Calculated properties

[DFT (PBEsol)] Li2Pt (space group P6/mmm), on the lattice of Li2Zn: density of states within about 0.2 eV of the Fermi level = 0.335 states/eV per atom, mean Fermi velocity = 6.354 10⁵ m/s, shear modulus (Hill average) = 20.80 GPa, Young's modulus (Hill average) = 55.06 GPa, elastic constant C11 = 67.63 GPa, elastic constant C12 = 22.87 GPa
[GFN1-xTB (tight binding)] WZrS₄ (space group P-6m2, no. 187), +3% biaxial strain in the (0001) plane, other dimensions held (remark: doubtful: it relaxed to a cell whose proportions differ from the given one's by over 8%): density of states within about 0.2 eV of the Fermi level = 0.203 states/eV per atom, energy relative to the unstrained cell = 20.47 meV/atom, mean in-plane stress, positive in tension = 5.429 GPa
[DFT (PBE)] V₆FeGe (space group Pm-3, no. 200): density of states within about 0.2 eV of the Fermi level = 0.969 states/eV per atom
[DFT (PBE)] Bi (space group P63/mmc): density of states within about 0.2 eV of the Fermi level = 0.631 states/eV per atom, mean Fermi velocity = 11.86 10⁵ m/s
[RPBE] Li₂PbNSb (space group P4/mmm, no. 123): density of states within about 0.2 eV of the Fermi level = 0.735 states/eV per atom
[revPBE] Hf₂Zr₃N₅ (space group R-3m, no. 166): density of states within about 0.2 eV of the Fermi level = 0.341 states/eV per atom
[LAK] ZrTiSe₄ (space group P-3m1, no. 164), on the lattice of ZrTiS4: density of states within about 0.2 eV of the Fermi level = 0.153 states/eV per atom
[vdW-DF-cx] beta-brass (CuZn) (space group Pm-3m): density of states within about 0.2 eV of the Fermi level = 0.239 states/eV per atom, mean Fermi velocity = 13.10 10⁵ m/s
[DFT (PBEsol)] Hf₃Ti₂N₅ (space group R-3m, no. 166): density of states within about 0.2 eV of the Fermi level = 0.332 states/eV per atom
[DFT (PBEsol)] Co₂C (space group Pnnm, no. 58), +4.5% shear strain between [001] and [010]: density of states within about 0.2 eV of the Fermi level = 0.947 states/eV per atom, energy relative to the unstrained cell = 5.942 meV/atom, shear stress = 4.736 GPa
[LAK] CdI2-type FeBr₂: density of states within about 0.2 eV of the Fermi level = 0.797 states/eV per atom, mean Fermi velocity = 1.625 10⁵ m/s, spin polarisation near the Fermi level = -100 %, largest spin moment on one atom = 3.602 μB [measured: ordered moment = 3.9 μB (for Fe)]
[DFT (LDA)] TiAg (space group P4/nmm, no. 129): density of states within about 0.2 eV of the Fermi level = 0.531 states/eV per atom, mean Fermi velocity = 4.402 10⁵ m/s